Simulation summary

[r²SCAN] beta-Ga2O3 (C2/m) (remark: of the electrons alone, at long wavelengths): refractive index = 1.94, birefringence Δn = 0.0324 [lab value: refractive index 1.93]
[r²SCAN+rVV10 with independent particles and HSE06's gap, at 589 nm] rock salt SrSe (Fm3̄m), r2SCAN+rVV10 optimized structure: refractive index = 2.27, birefringence Δn = 0.000 [lab value: refractive index 2.22 (at 589 nm)]
[r²SCAN] B1 PbTe (remark: of the electrons alone, at long wavelengths): refractive index = 4.77, birefringence Δn = 0.000 [lab value: refractive index 5.48 (at 18520 nm)]
[r²SCAN] wurtzite BeO (remark: of the electrons alone, at long wavelengths): refractive index = 1.72, birefringence Δn = 0.0160 [lab value: refractive index 1.72 (hexagonal, at 589 nm), size of the birefringence 0.014 (single crystal)]
[r²SCAN] C-type Sc₂O₃, r2SCAN+rVV10 optimized structure (remark: of the electrons alone, at long wavelengths): refractive index = 2.06, birefringence Δn = 0.000 [lab value: refractive index 1.9943 (cubic, at 589 nm)]
[DFT-LDA] cubic Na₂MoO₄ (remark: of the electrons alone, at long wavelengths): refractive index = 1.74, birefringence Δn = 0.000 [lab value: refractive index 1.714]
[GGA-PBEsol] YAG (Y3Al5O12) (Ia-3d), on the r2SCAN structure (remark: on the structure from r²SCAN, of the electrons alone, at long wavelengths): refractive index = 1.92, birefringence Δn = 0.000 [lab value: refractive index 1.83 (garnet, at 1060 nm)]
[r²SCAN+rVV10] CsCl-type TlCl (remark: of the electrons alone, at long wavelengths): refractive index = 2.27, birefringence Δn = 0.000 [lab value: refractive index 2.198 (at 750 nm)]
[GGA-PBEsol] BaSi₂O₅ (Pnma) (remark: of the electrons alone, at long wavelengths): refractive index = 1.68, birefringence Δn = 0.0332 [lab value: refractive index 1.617 (sanbornite (β, orthorhombic), at 589 nm, single value for biaxial crystal)]
[r²SCAN0] fluorite CdF₂ (remark: of the electrons alone, at long wavelengths): refractive index = 1.56, birefringence Δn = 0.000 [lab value: refractive index 1.562 (at 589 nm)]
[RPBE] perovskite BaSnO₃ (remark: of the electrons alone, at long wavelengths): refractive index = 2.35, birefringence Δn = 0.000 [lab value: refractive index 2.35 (cubic perovskite, single crystal, at 355 nm)]
[r²SCANh] rock salt RbBr (remark: of the electrons alone, at long wavelengths): refractive index = 1.54, birefringence Δn = 0.000 [lab value: refractive index 1.525 (at 10000 nm)]
[HSE] chalcopyrite CdSiAs2 (I-42d) (remark: of the electrons alone, at long wavelengths): refractive index = 3.26, birefringence Δn = 0.0171
[r²SCAN with independent particles and G0W0's gap, at 589 nm] B1 CsF, structure from r2SCAN relaxation: refractive index = 1.47, birefringence Δn = 0.000 [lab value: refractive index 1.48 (at 390 nm)]
[r²SCAN+rVV10 with independent particles and G0W0's gap, at long wavelengths] rock salt KI, r2SCAN+rVV10 optimized structure: refractive index = 1.64, birefringence Δn = 0.000 [lab value: refractive index 1.62 (at 10600 nm)]
[r²SCANh] Bi₁₂GeO₂₀ (I23) (remark: of the electrons alone, at long wavelengths): refractive index = 2.32, birefringence Δn = 0.000 [lab value: refractive index 2.55 (body-centred cubic, at 510 nm, 298 K)]
[r²SCAN] zinc blende CuCl (F4̄3m), r2SCAN+rVV10 optimized structure (remark: of the electrons alone, at long wavelengths): refractive index = 2.13, birefringence Δn = 0.000 [lab value: refractive index 1.88 (single crystal, at 10000 nm, 298 K)]
[r²SCAN] Bi2MoO6 (P21/c), on the r2SCAN+D4 structure (remark: of the electrons alone, at long wavelengths): refractive index = 2.26, birefringence Δn = 0.0283
[HSEsol] jacobsite (MnFe₂O₄) (remark: of the electrons alone, at long wavelengths): refractive index = 2.35, birefringence Δn = 0.000 [lab value: refractive index 2.3 (jacobsite, at 589 nm)]
[B3LYP] B1 SrS (remark: of the electrons alone, at long wavelengths): refractive index = 2.02, birefringence Δn = 0.000 [lab value: refractive index 2.11 (at 590 nm)]
[B3LYP] ZnCr2O4 (Fd-3m) (remark: of the electrons alone, at long wavelengths): refractive index = 2.11, birefringence Δn = 0.000
[HSEsol] cubic double perovskite Ba₂MgWO₆ (remark: of the electrons alone, at long wavelengths): refractive index = 2.02, birefringence Δn = 0.000
[DFT-LDA] BaSm₂ZnO₅ (Pnma) (remark: of the electrons alone, at long wavelengths): refractive index = 2.18, birefringence Δn = 0.0323
[r²SCAN] double perovskite Sr₂YNbO₆, geometry optimized at the r²SCAN-D4 level (remark: of the electrons alone, at long wavelengths): refractive index = 2.06, birefringence Δn = 0.0106